alpha-cristobalite SiO<sub>2</sub>(001) slab, thickness t = 8.9 Å | DFT-LDA | ionization potential 8.38 eV; vs experiment: SiO2 (amorphous): ionisation energy 9.4 eV
greenockite (CdS), (10-10) face, thickness t = 7.1 Å | DFT-LDA | ionization potential 6.18 eV; vs experiment: CdS (P63mc): ionisation energy 7.21 eV
rhombohedral gallium sulfide (GaS) (space group R3m), 2D sheet, 4-layer | PBE+D3 (remark: doubtful) | ionization potential 5.55 eV; vs experiment: GaS (P63/mmc): ionisation energy 6.5 eV (ultraviolet photoemission in ultrahigh vacuum)
chalcopyrite AlCuS<sub>2</sub>(110) slab (space group I-42d), thickness t = 9.4 Å | r2SCAN meta-GGA | ionization potential 5.69 eV
CdHgSeTe (space group P3m1), (11-20) surface, 9.1 Å film | DFT-LDA | ionization potential 5.65 eV
trigonal LiSbTe<sub>2</sub>(10-10) slab (space group P-3m1), thickness t = 7.4 Å | optB88-vdW | ionization potential 5.26 eV
trigonal ordered HfSeTe<sub>0.75</sub>S<sub>0.25</sub> (space group P3m1), 2D sheet, 2-layer | r2SCAN meta-GGA (remark: doubtful) | ionization potential 5.08 eV
hexagonal YBe<sub>2</sub>N<sub>2</sub>Br(11-20) slab (space group P-6m2), thickness t = 4.7 Å | r2SCAN meta-GGA (remark: doubtful: the cells may differ in a second way, such as a distortion that only some of them made, so their differences needn't come from the stated change) | ionization potential 4.20 eV